Simulation summary

compound & space group & case & method & remark & result & experiment \\
\hline
Sc4C3 & I-43d & Pt substituting for Sc, 1 in 16 & HSE & - & computed largest gap near E_F 0.495 eV; computed HOMO-LUMO gap 0.000 eV & - \\
delafossite copper indium oxide & R3̄m, #166 & Y substitutional on In, 1 of 7 replaced & HSE & - & computed largest gap near E_F 2.001 eV; computed HOMO-LUMO gap 2.001 eV & - \\
Rb2CdPb & Cmcm & - & M05 & - & computed largest gap near E_F 1.001 eV; computed HOMO-LUMO gap 1.001 eV & - \\
anhydrous phase B-type Mg₁₄Ge₅O₂₄ & - & neutral Mg vacancy (site 6 of 6), 86 atoms per supercell & r²SCAN & - & computed largest gap near E_F 3.787 eV; computed HOMO-LUMO gap 0.163 eV & - \\
In1 Sb1 Se3 & - & Pb substitutional on In in a sheet, 14.3% Pb doping & HSEsol & - & computed largest gap near E_F 0.780 eV; computed HOMO-LUMO gap 0.285 eV; total magnetization of the cell 1 Bohr magnetons; maximum site-projected spin moment 0.106 Bohr magnetons & - \\
Hf1 O6 Pb2 Sn1 & R3, #146 & - & HSE & - & computed largest gap near E_F 4.082 eV; computed HOMO-LUMO gap 4.082 eV & - \\
chromium selenide bromide (CrSeBr) & - & S substitutional on Se in a sheet, 1 of 12 replaced & HISS & - & computed largest gap near E_F 1.817 eV; computed HOMO-LUMO gap 1.817 eV; total magnetization of the cell 36 Bohr magnetons; maximum site-projected spin moment 3.108 Bohr magnetons & - \\
Cs1 O8 P2 Ta1 & C2/m, #12 & - & DFT-LDA & - & computed largest gap near E_F 3.409 eV; computed HOMO-LUMO gap 3.409 eV & - \\
RhAsS & Pca21 & Ir substituting for Rh, 1 in 8 & HSE & - & computed largest gap near E_F 1.927 eV; computed HOMO-LUMO gap 1.927 eV & undoped RhAsS (phase not stated): band gap = 1.2 eV \\
Ba3 O9 Ti2 Zr1 & Amm2, #38 & - & N12-SX & - & computed largest gap near E_F 4.228 eV; computed HOMO-LUMO gap 4.228 eV & - \\
As2 Co2 Cu1 O8 & P1̄, #2 & Sb substitutional on As, 1 of 8 replaced & HSEsol & doubtful & computed largest gap near E_F 2.466 eV & - \\
Al3 As2 In1 P2 & P1, #1 & neutral P-on-Al antisite defect (site 3 of 3), 32 atoms per supercell & TPSSh & - & computed largest gap near E_F 0.840 eV; computed HOMO-LUMO gap 0.840 eV & - \\
Cl1 Cu4 I3 & P4̄3m, #215 & - & DFT-LDA & - & computed largest gap near E_F 0.747 eV; computed HOMO-LUMO gap 0.747 eV & - \\
I10 Ni1 Y6 & P1̄, #2 & Ti substitutional on Y (site 1 of 3), 1 of 12 replaced & PBEsol0 & - & computed largest gap near E_F 1.532 eV; computed HOMO-LUMO gap 1.532 eV; total magnetization of the cell 1 Bohr magnetons; maximum site-projected spin moment 1.104 Bohr magnetons & - \\
lithium orthoantimonate (Li₃SbO₄) & P2/c, #13 & - & DD-r²SCANH & - & computed largest gap near E_F 6.359 eV; computed HOMO-LUMO gap 6.359 eV & - \\
Mg1 O6 Si1 Y2 & R3̄, #148 & - & RS-DDH & - & computed largest gap near E_F 7.715 eV; computed HOMO-LUMO gap 7.715 eV & - \\
In3P2As & P-4m2 & - & r²SCAN+rVV10 & - & computed largest gap near E_F 0.715 eV; computed HOMO-LUMO gap 0.715 eV & - \\
vacancy-ordered double perovskite Rb2TeI6 & P4/mnc & neutral Rb vacancy, 36-atom cell & HSE & - & computed largest gap near E_F 2.070 eV; computed HOMO-LUMO gap 0.000 eV & undoped Rb2TeI6 (P4/mnc): optical gap = 1.46 eV (300 K, diffuse reflectance) \\
N2 Sc1 Y1 & C2/m, #12 & - & r²SCAN+D3(BJ)-ATM & - & computed largest gap near E_F 0.479 eV; computed HOMO-LUMO gap 0.479 eV & - \\
Ga2 In1 P3 & R3, #146 & neutral P-on-Ga antisite defect (site 1 of 2), 24 atoms per supercell & HSE & - & computed largest gap near E_F 0.626 eV; computed HOMO-LUMO gap 0.597 eV & - \\
Ba2Ag2SeTeF2 & P4mm & - & HSE & - & computed largest gap near E_F 2.243 eV; computed HOMO-LUMO gap 2.243 eV & - \\
Ga1 In3 Se2 Te2 & R3m, #160 & neutral Te vacancy (site 1 of 2), 32 atoms per supercell & TPSSh & - & computed largest gap near E_F 0.686 eV; computed HOMO-LUMO gap 0.686 eV & - \\
c-titanium(IV) sulfide & - & - & HSE & - & computed largest gap near E_F 0.260 eV; computed HOMO-LUMO gap 0.260 eV & TiS2 (P-3m1): band gap = 0.3 eV (give or take 0.1, an indirect gap, at an unstated temperature, by angle-resolved photoemission, on a nearly stoichiometric sample) \\
chalcopyrite copper gallium disulfide & - & Be substitutional on Cu, 1 of 8 replaced & HSE & - & computed largest gap near E_F 2.038 eV; computed HOMO-LUMO gap 0.000 eV & undoped CuGaS2 (I-42d): band gap = 2.33 eV \\
strontium orthostannate (Sr₂SnO₄) & P4₂/ncm, #138 & - & RS-DDH & - & computed largest gap near E_F 5.598 eV; computed HOMO-LUMO gap 5.598 eV & Sr2SnO4 (Cmce): optical gap = 4.6 eV (roughly, at an unstated temperature, by optical absorption) \\
Au4 Hf2 Sn4 Zr1 & Fmm2, #42 & Bi substitutional on Sn (site 1 of 2), 1 of 12 replaced & r²SCAN+D3(BJ) & - & computed largest gap near E_F 0.548 eV; computed HOMO-LUMO gap 0.000 eV & - \\
Al2 Cd16 Mg3 Te21 & Cm, #8 & pair in the close arrangement & HSE & - & computed largest gap near E_F 0.929 eV; computed HOMO-LUMO gap 0.462 eV & - \\
I4 In1 Rb2 Tl1 & P2/m, #10 & - & r²SCAN & - & computed largest gap near E_F 2.980 eV; computed HOMO-LUMO gap 2.980 eV & - \\
Al2 Ga5 P7 & Cm, #8 & neutral P-on-Al antisite defect (site 1 of 2), 42 atoms per supercell & DD-PBE0 & - & computed largest gap near E_F 0.966 eV; computed HOMO-LUMO gap 0.762 eV & - \\
Br4 Na2 Sn1 & Cmmm, #65 & Tl substitutional on Sn, 1 of 4 replaced & r²SCAN0 & - & computed largest gap near E_F 2.023 eV; computed HOMO-LUMO gap 1.483 eV; total magnetization of the cell 1 Bohr magnetons; maximum site-projected spin moment 0.286 Bohr magnetons & - \\
Bi4 S7 Sn1 & P3̄m1, #164 & P substitutional on S (site 2 of 4), 1 of 21 replaced & r²SCAN0 & doubtful & computed largest gap near E_F 1.036 eV & - \\
GaAlPAs & P3m1 & Te substituting for P, 1 in 9 & HSE & - & computed largest gap near E_F 1.736 eV; computed HOMO-LUMO gap 0.000 eV & - \\